Simulation summary

Bi₂SeTe₂, ultrathin sheet, 2L, θ = 180°, Te atop Se; PBE+D3 (remark: doubtful); E_vac − E_VBM: 5.05 eV
Mo3Ir in Pm-3n; r2SCAN; cell volume per atom: 15.4 Å^3/atom
Nb2S2TeSe in R3m, 2 + 2 superlattice; rev-vdW-DF2; mean density of states in a window of roughly ±0.4 eV centred on E_F: 0.749 states/eV per atom
WS2, sheet, two layers, turned 180°, S over S; HSE06@PBE; E_vac − E_VBM: 5.71 eV
orthorhombic In₂IBr in No. 38, periodic 1/1 multilayer; PBEsol; bulk modulus B: 21 GPa
TiMo2RuC2 in Imm2; PET-OMAD-S (machine-learned potential); Debye temperature (elastic): 526.9 K
rhombohedral Al₂NP in No. 160; MACE-MPA-0 (machine-learned potential); enthalpy of formation: -0.78 eV atom⁻¹
orthorhombic disilicon dinitride oxide in No. 36; LDA; electron effective mass: 0.48 m₀
CdHgS2 in Pmn21; PBE; electron effective mass: 0.06 m₀
hexagonal CoAg in No. 187; PBE+D2; magnetic moment: 0.87 μB per atom
full-Heusler Co₂FeGe; LDA; magnetic moment: 1.33 μB per atom; vs lab value: saturation moment per atom = 1.425 μB (full-Heusler)
WSeTe, sheet, two layers, turned 180°, Se over a hollow; HSE06@PBE; theoretical E_g (direct): 1.459 eV
trigonal LaBiTe₂F₂ in No. 156, periodic 1/1 multilayer; PBEsol; cell volume per atom: 26.6 Å^3/atom
half-Heusler TiPtGe in F-43m; LDA; theoretical energy gap: 0.84 eV
AsSbSe₂Te, ultrathin sheet, 2L, parallel orientation, Se eclipsing Se; PBE+D3 (remark: doubtful); E_vac − E_CBM: 4.68 eV
triclinic PtRuNi₂Si₂Ge₂ in No. 1, periodic 2/2 multilayer; PBEsol; cell volume per atom: 13.8 Å^3/atom
trigonal Hg₂TeSe in No. 156, periodic 3/3 multilayer; WC; cell volume per atom: 32.1 Å^3/atom
fcc technetium; PBEsol; theoretical energy gap: 0.00 eV; vs lab value: Tc (hcp, P63/mmc): band gap = 0 eV (a metal, no gap)
gallium telluride, ultrathin sheet; HSE06@PBE; theoretical energy gap: 2.14 eV
orthorhombic Pd₂GeSi in No. 26; PET-MAD-S 1.6 (machine-learned potential); cell volume per atom: 15.5 Å^3/atom
rhombohedral CuTaO₃ in No. 167; SevenNet-0+D3(BJ) (machine-learned potential); cell volume per atom: 11.1 Å^3/atom
orthorhombic KLaSb in No. 44; LAK (remark: doubtful: it includes the strain energy of another functional's geometry); enthalpy of formation: -0.64 eV atom⁻¹
triclinic Li₄TeSeO₆ in No. 1, periodic 1/1 multilayer; HSE06@PBE; theoretical energy gap: 4.41 eV
cubic silver tantalate; r2SCAN (remark: doubtful: it includes the strain energy of another functional's geometry); enthalpy of formation: -2.23 eV atom⁻¹
Al2Ga2SbAs3 in P3m1, 2 + 2 superlattice; PBEsol; Debye temperature (elastic): 315.1 K
tetragonal In₄Al₂PNSb₄ in No. 115, periodic 1/1 multilayer; PET-MAD-S 1.6 (machine-learned potential); VRH shear modulus G: 25.69 GPa; polycrystalline Young's modulus (Hill): 67.08 GPa; VRH Poisson's ratio: 0.306; empirically predicted hardness H_V: 3.879 GPa; polycrystalline longitudinal sound velocity: 4.185 km s⁻¹; shear sound speed (polycrystalline): 2.215 km s⁻¹
trigonal In₃PSb₂ in No. 156; PET-OMAD-S (machine-learned potential); cell volume per atom: 31.4 Å^3/atom
tetragonal MgCdSi₂As₂P₂ in No. 81, periodic 2/2 multilayer; MACE-MPA-0 (machine-learned potential); bulk modulus B: 73 GPa
orthorhombic Cd₄S₃Se in No. 38; HSE06; theoretical energy gap: 1.47 eV
CsSnBr2Cl in P4/mmm; MS2; electron effective mass: 0.12 m₀
rhombohedral Mg₃S₂Se in No. 146; PET-MAD-S 1.6 (machine-learned potential); cell volume per atom: 23.9 Å^3/atom
tetragonal HfVO₄ in No. 113, periodic 2/2 multilayer; PET-OMat-S (machine-learned potential); cell volume per atom: 11.5 Å^3/atom